First-principles data

Calculations on Cr₂MnSb₃ (P-3m1) with SevenNet-l3i5 (machine-learned potential) yield a volume of 20.3 A^3/atom.

Calculations on orthorhombic ZnGeN2 (Pna21) (+2.4% biaxial strain in the (010) plane) with DFT-PBE yield a volume of 12.1 A^3/atom. As measured, unstrained ZnGeN2 (Pna21) has a volume of 11.40 Å³/atom (diffraction).

With DFT-PBEsol, we obtain for MnNiSe₂ (R-3m) (remark: doubtful) a volume of 16.4 A^3/atom.

With DFT-PBE, we obtain for Sc₃Y₂N₅ (Immm) a volume of 12.9 A^3/atom.

Calculations on W₂Mo₃ (C2/m) ([100] axis strained uniaxially by +0.75%) with SevenNet-0 (machine-learned potential) yield a volume of 16.1 A^3/atom.

With DFT-PBE, we obtain for IrCo₂Ni (P4/mmm) a volume of 11.9 A^3/atom.

With DFT-PBE, we obtain for PtNi3 (C2/m) (+0.5% uniaxial strain along [001]) a volume of 12.2 A^3/atom.

Calculations on GeSi₅ (C2/m) ([010] axis strained uniaxially by -1%) with Tersoff (force field) yield a volume of 20.3 A^3/atom.